Simulation summary

AM05 run on PtNiSi2 (Pmn21, No. 31) finished: volume = 13.3 Å3/atom
PBE+D3(BJ) run on Ga4O3 (P21/m, No. 11) finished: volume = 13.3 Å3/atom
MACE-MPA-0 (machine-learned potential) run on Y2AlBN4 (Cm, No. 8), under 7.5 GPa pressure finished: volume = 12.6 Å3/atom
PET-OMat-S (machine-learned potential) run on Pb2HfSnO6 (Pmm2, No. 25), ε_biax = -1% in the (010) plane finished: volume = 14.2 Å3/atom
LDA run on Ca3In (Fm-3m) finished: volume = 30.0 Å3/atom
LDA run on IrHf2NbO8 (Cmm2), +1.2% uniaxial strain along [100] finished: volume = 11.7 Å3/atom
PET-OMat-S (machine-learned potential) run on iron palladium (FePd) (R-3m, No. 166), ε_biax = -1% in the (10-10) plane finished: volume = 13.7 Å3/atom
PBEsol run on In2GaSb3 (P3m1, No. 156) finished: volume = 32.6 Å3/atom
PET-OMat-S (machine-learned potential) run on GaAlO3 (Cm, No. 8), under 5 GPa pressure finished: volume = 10.0 Å3/atom
PBEsol run on Si5Ge3Sn2 (R3m, No. 160), +2.4% [0001] uniaxial strain finished: volume = 23.8 Å3/atom
PBE run on rhombohedral chromium(III) selenide finished: volume = 20.5 Å3/atom; vs observed: volume = 19.49 Å³/atom (diffraction)
r2SCAN run on lanthanum lutetium oxide (LaLuO3) (P3m1, No. 156), ε_biax = +1% in the (0001) plane finished: volume = 14.7 Å3/atom
PBE run on Ga3Al3AsP5 (P1, No. 1) finished: volume = 21.3 Å3/atom
PBE run on CrFeCoSi (F-43m), at 20 GPa finished: volume = 10.4 Å3/atom
PBE run on NiV2 (Fm-3m, No. 225) finished: volume = 14.5 Å3/atom
LDA run on NaAuSe (P4/nmm) finished: volume = 21.9 Å3/atom
BLYP run on YBi2Pb (P4/mmm, No. 123) (remark: doubtful: it relaxed to a cell whose proportions differ from the given one's by over 8%) finished: volume = 32.9 Å3/atom
PBE run on La4S5O (Cm) finished: volume = 25.8 Å3/atom
SevenNet-0 (machine-learned potential) run on LaYAl2O6 (R32, No. 155) finished: volume = 10.8 Å3/atom
PBEsol run on Zr2TiPtSi4 (Pm), -1% biaxial strain in the (001) plane finished: volume = 16.1 Å3/atom
r2SCAN run on Ge3Si (P3m1, No. 156), +3.6% [11-20] uniaxial strain finished: volume = 22.6 Å3/atom
PET-OMat-S (machine-learned potential) run on CoNi2 (P-3m1, No. 164) finished: volume = 10.8 Å3/atom
vdW-DF-cx run on Zn4HfGeSi2N8 (P1, No. 1) finished: volume = 11.4 Å3/atom
optB88-vdW run on SnSSe (P-3m1, No. 164) finished: volume = 25.4 Å3/atom
PBE run on NaTiSi2O6 pyroxene (C2/c, No. 15), +0.75% [100] uniaxial strain finished: volume = 11.2 Å3/atom; vs observed: unstrained NaTiSi2O6 (C2/c): volume = 10.91 Å³/atom (diffraction)
PET-OMAD-S (machine-learned potential) run on WTaCSi (R3m, No. 160) finished: volume = 13.2 Å3/atom
GFN1-xTB (tight binding) run on Sn3Si4Ge7 (R3m, No. 160) finished: volume = 25.2 Å3/atom
PET-OMAD-S (machine-learned potential) run on HfSn3Se8 (Pm-3m, No. 221) finished: volume = 24.9 Å3/atom
PBEsol run on FeCo4 (I4/mmm, No. 139), +1% [100] uniaxial strain finished: volume = 10.6 Å3/atom
PBEsol run on ReMoO6 (P4212, No. 90), ε_biax = -2% in the (100) plane finished: volume = 13.0 Å3/atom
WC run on B2 LuAu (Pm-3m, No. 221) finished: volume = 21.1 Å3/atom; vs observed: volume = 21.35 Å³/atom (diffraction)
PBEsol run on Na2AlBZrO6 (R3m, No. 160) finished: volume = 12.8 Å3/atom